Calculated properties

When hafnia (C2/m) is calculated with LDA, the formation energy from the elements is -3.92 eV per atom. As measured, HfO2 (monoclinic, P21/c) has a formation enthalpy of -1144.7 kJ/mol (298 K).
When Hf2Ti2ZrN5 (R3m) is calculated with PET-MAD-S 1.6 (machine-learned potential), the G_VRH is 139.5 GPa, the Hill-averaged Young's modulus is 348.8 GPa, the elastic stiffness constant C11 is 401.2 GPa, the elastic stiffness constant C12 is 124.6 GPa, the elastic stiffness constant C13 is 166.5 GPa and the elastic stiffness constant C33 is 378.4 GPa.
When Al3Ga2In3P8 (Cm) (ε_biax = +0.75% in the (001) plane) is calculated with r²SCAN, the volume is 22.5 Å³/atom.
We ran LDA on rock-salt rubidium chloride and found that its CBM effective mass is 0.40 m₀. In the lab, RbCl (Fm-3m) shows an electron mass of 1.03 m_e (polaron mass, cyclotron resonance).
We ran HSE06 on TiZnCu2S4 (I-4) and found that its calculated lowest direct bandgap is 2.163 eV.
We ran r²SCAN on D019 SnFe3 (P63/mmc) and found that its net magnetic moment μ is 1.97 Bohr magnetons per atom. Measurements on it find a saturation moment per atom of 1.7 μB (single crystal, 2 K, SQUID magnetometry).
When zinc-blende SnGe is calculated with GFN1-xTB (tight binding), the volume is 28.3 Å³/atom.
When CrFe4 (C2/m) (+3.6% uniaxial strain along [001], other dimensions held) is calculated with MACE-MPA-0 (machine-learned potential), the total energy per atom referenced to zero strain is 15.50 meV atom⁻¹ and the uniaxial normal stress (compression negative) is 11.26 GPa.